Calculated properties

When AlLa₂Si [Amm2] is calculated with BEEF-vdW, the atomic volume is 27.4 A^3/atom.

When Al₅As₃In₂P₄ [R3m] is calculated with GGA-PBEsol, the atomic volume is 22.8 A^3/atom.

We ran GAM on Al₃GaSc₂ [Pmm2] and found that its atomic volume is 17.4 A^3/atom.

We ran GGA-PBEsol on BaBi₂Hf [R3̄m] and found that its atomic volume is 32.8 A^3/atom.

When S₃Se₂TeTi₃ [R3] (at a pressure of 1.5 GPa) is calculated with vdW-DF-C09, the atomic volume is 20.1 A^3/atom.

When AlGa₃NSb₃ [Pmm2] is calculated with r²SCAN+SOC, the atomic volume is 23.7 A^3/atom.

We ran Stillinger-Weber (force field) on Cd2SSe [P-4m2] (+3% biaxial strain in the (110) plane) and found that its atomic volume is 27.2 A^3/atom.

When AuBaGe [P6̄m2] is calculated with r²SCAN, the atomic volume is 28.2 A^3/atom.

When Cu₃Y₂Zr [P3̄m1] is calculated with HSE06, the atomic volume is 19.9 A^3/atom.

We ran HSE06 on CuGaSrZn₂ [Imm2] and found that its atomic volume is 20.2 A^3/atom.

We ran HSE06 on Ga₆HfLa₃Sc₂ [Cmmm] and found that its atomic volume is 22.4 A^3/atom.

We ran GFN1-xTB (tight binding) on delta′-dititanium nitride [I4₁/amd] and found that its atomic volume is 12.2 A^3/atom. Experiment gives Ti2N (I41/amd) a volume of 12.58 Å³/atom (diffraction).

When Ti2CuAl [Pmmm] is calculated with GGA-PBEsol, the atomic volume is 14.7 A^3/atom.

When Al₅Cd [P1̄] is calculated with MS-B86bl, the atomic volume is 17.5 A^3/atom.

We ran GGA-PBEsol on Al₂PSb [P3m1] and found that its atomic volume is 24.5 A^3/atom.

When AgCd₂Pt [P4/mmm] is calculated with r²SCAN, the atomic volume is 17.9 A^3/atom.

When Si₃Sn [P3m1] is calculated with PET-OMat-S (machine-learned potential), the atomic volume is 23.9 A^3/atom.

When InN₂Sc [P4mm] is calculated with PET-OMat-S (machine-learned potential), the atomic volume is 12.3 A^3/atom.

We ran HSE06 on FeBe3 [P4/mmm] (+0.8% uniaxial strain along [110]) (remark: not the ground state; doubtful: it relaxed to a cell whose proportions differ from the given one's by over 8%) and found that its atomic volume is 8.8 A^3/atom.

When GaInSb₃Tl [Cc] is calculated with HSE06, the atomic volume is 33.6 A^3/atom.

We ran HSE06 on GaMg₆Sn [P4/mmm] and found that its atomic volume is 21.4 A^3/atom.

We ran r²SCAN on Ag2InGaSeTe3 [P1] (at 6 GPa) and found that its atomic volume is 26.8 A^3/atom.

We ran vdW-DF3-opt2 on AlS₄W [Cmmm] and found that its atomic volume is 18.9 A^3/atom.

When Zr4Ti4SiGe3 [I4mm] is calculated with PET-OMAD-S (machine-learned potential), the atomic volume is 17.6 A^3/atom.

When AlS₂Sb₃Se₂Te₂ [Cm] is calculated with PET-OMat-S+D3(BJ) (machine-learned potential), the atomic volume is 26.5 A^3/atom.

We ran r²SCAN+rVV10 on Cl₅Cs₂KOZr [I4mm] and found that its atomic volume is 30.0 A^3/atom.

When Au₂Nb [P6/mmm] (at a pressure of 12 GPa) is calculated with LAK, the atomic volume is 17.0 A^3/atom. Experiment gives Au2Nb (P6/mmm) at ambient pressure a volume of 16.69 Å³/atom (diffraction).

When TiRu7 [Fmm2] is calculated with r²SCAN+D3(BJ), the atomic volume is 13.5 A^3/atom.

When indium orthovanadate (InVO₄) [I4₁/a] is calculated with r²SCAN, the atomic volume is 10.9 A^3/atom. In experiments on InVO4 (Cmcm), the volume is 13.53 Å³/atom (diffraction).

When Ca₂N₄SnZr [P2/m] (at a pressure of 4 GPa) is calculated with r²SCAN, the atomic volume is 12.9 A^3/atom.

When BaCa3Si8 [R32] is calculated with HSE06, the atomic volume is 22.4 A^3/atom.

We ran r²SCAN on MgSnF6 [P312] and found that its atomic volume is 12.5 A^3/atom.